| Compound | Space group | System | Functional | Remark | ω_max(Γ) [cm-1] | experiment |
|---|---|---|---|---|---|---|
| NbRu2Al | Fm-3m | +1.6% uniaxial strain along [001] | PBEsol | without LO-TO splitting | 307 | - |
| SrMg4Sc | F-43m | +0.8% uniaxial strain along [110] | PBEsol | without LO-TO splitting | 321 | - |
| tetragonal In2AgCuS4 | I-4 | - | r²SCAN | without LO-TO splitting | 319 | - |
| rhombohedral Ag2AuCo | R3m | - | r²SCAN | without LO-TO splitting | 198 | - |
| hcp Co | - | - | EAM (force field) | without LO-TO splitting | 360 | - |
| beta-HfMo2O8 | C2/c | - | PBEsol | without LO-TO splitting | 1004 | - |
| orthorhombic GePb5C2 | Pmm2 | - | PBEsol | without LO-TO splitting | 540 | - |
| monoclinic HfPb2GeN4 | Cm | - | r²SCAN | without LO-TO splitting | 808 | - |
| monoclinic Ga2Ba2O5 | C2/m | - | r²SCAN | without LO-TO splitting | 653 | - |
| trigonal ordered ZnSe0.75Te0.25 | P3m1 | - | r²SCAN | without LO-TO splitting | 235 | - |
| Mg3HgS4 | P-43m | +1% biaxial strain in the (110) plane | PBEsol | without LO-TO splitting | 339 | - |
| trigonal Sn2NiAuPd | P3m1 | (10-10) plane strained biaxially by -0.5% | MACE-MPA-0 (machine-learned potential) | without LO-TO splitting | 193 | - |
| triclinic Au2AsPSe8 | P1 | - | rVV10 | without LO-TO splitting | 419 | - |
| tetragonal Cd2OTe | I-42d | - | HSE06 | without LO-TO splitting | 406 | - |
| triclinic InBrCl2 | P1 | - | LDA | without LO-TO splitting | 280 | - |
| half-Heusler PtTiGe | F-43m | -1% uniaxial deformation along [001] | r²SCAN | without LO-TO splitting | 254 | - |
| BaSc2Y | P4/mmm | - | HSE06 | without LO-TO splitting | 177 | - |
| stannite SnHgCu2S4 | - | - | PBEsol | without LO-TO splitting | 337 | - |
| orthorhombic Bi2Sr2O7 | Imma | (010) plane strained biaxially by +0.5% | HSE06 | without LO-TO splitting | 707 | - |
| In2Ga5P7 | R3m | - | r²SCAN | without LO-TO splitting | 388 | - |
| rhombohedral ordered GeS0.2Se0.6Te0.2 | R3m | (0001) plane strained biaxially by -0.5% | r²SCAN | without LO-TO splitting | 258 | - |
| BaSi2 | P4332 | -2% biaxial strain in the (111) plane | LDA | without LO-TO splitting | 406 | BaSi2 (orthorhombic, Pnma): highest zone-centre phonon = 486 cm⁻¹ (film, Raman microscopy) |
| tetragonal GaTlLi2Te4 | I-4 | - | PBEsol | without LO-TO splitting | 343 | - |
| tetragonal Cs2GeCl4Br2 | I4/mmm | - | LDA | without LO-TO splitting | 290 | - |